Calculated properties

With r²SCAN+rVV10, we obtain for intermetallic RbNi3In4 (R-3m) an average volume per atom of 21.9 Å³ per atom. Calculations on sodium tantalum carbide (Na2Ta8C9) (R-3m) with r²SCAN yield an average volume per atom of 12.5 Å³ per atom. Calculations on SnGeF4 (Cmce) with r²SCAN+rVV10 yield an average volume per atom of 16.2 Å³ per atom. With r²SCAN, we obtain for thallium zirconium nitride (Tl3Zr6N4) (P63/mmc) an average volume per atom of 16.6 Å³ per atom. Calculations on bismuth aluminum oxide (Bi2Al4O9) (Pbam) with PBEsol yield an average volume per atom of 11.9 Å³ per atom. When it is measured, the volume is 11.91 Å³/atom (diffraction). Calculations on scandium ruthenium copper telluride (ScRuCuTe) (F-43m) with r²SCAN+rVV10 yield an average volume per atom of 16.4 Å³ per atom. With r²SCANh, we obtain for InMg11Se4S8 (P1) an average volume per atom of 24.1 Å³ per atom. With r²SCAN+rVV10, we obtain for Al2NaKSi2Te2Se6 (P1) an average volume per atom of 29.1 Å³ per atom. Calculations on potassium oxide (K15O8) (F-43m) with r²SCAN yield an average volume per atom of 22.2 Å³ per atom. Calculations on SrAu (Cmcm) with r²SCAN+rVV10 yield an average volume per atom of 28.8 Å³ per atom. Experimentally, SrAu (P21/m) has a volume of 29.10 Å³/atom (diffraction). With r²SCAN, we obtain for intermetallic Pd2AuCd (P4/mmm) an average volume per atom of 16.5 Å³ per atom. Calculations on Ba2AuO3 (C2/m) with r²SCAN+rVV10 yield an average volume per atom of 18.4 Å³ per atom. Calculations on intermetallic CsPt4Ga3 (P4/mmm) with r²SCAN+rVV10 yield an average volume per atom of 21.3 Å³ per atom. Calculations on zirconium ruthenium boride (ZrRuB) (Pmma) with r²SCAN yield an average volume per atom of 13.3 Å³ per atom. Calculations on cesium carbide (Cs3C14) (C2/m) with r²SCAN yield an average volume per atom of 13.1 Å³ per atom. With r²SCAN, we obtain for iridium(IV) selenide (Pa-3) an average volume per atom of 18.5 Å³ per atom. Measurements on IrSe2 (Pnma) find a volume of 19.35 Å³/atom (diffraction). With r²SCAN+rVV10, we obtain for SnIn4Se2S6 (Pmma) an average volume per atom of 24.4 Å³ per atom. Calculations on Ga2Be4MgSi2N8 (P2/c) with r²SCAN yield an average volume per atom of 9.4 Å³ per atom. Calculations on hexagonal Nb5Ge3 with r²SCAN yield an average volume per atom of 16.9 Å³ per atom. Calculations on intermetallic ThFeCoAl (Pmma) with r²SCAN yield an average volume per atom of 18.1 Å³ per atom. Calculations on LaI (P63/mmc) with r²SCAN+rVV10 yield an average volume per atom of 32.8 Å³ per atom. In experiments on it, the volume is 32.46 Å³/atom (diffraction). With r²SCAN+rVV10, we obtain for ZrLu2CaSeS5 (P1) an average volume per atom of 23.9 Å³ per atom. With r²SCAN, we obtain for intermetallic HfAuAl (F-43m) an average volume per atom of 20.2 Å³ per atom. With r²SCAN, we obtain for MgSr2SbO5F (Pc) an average volume per atom of 12.9 Å³ per atom.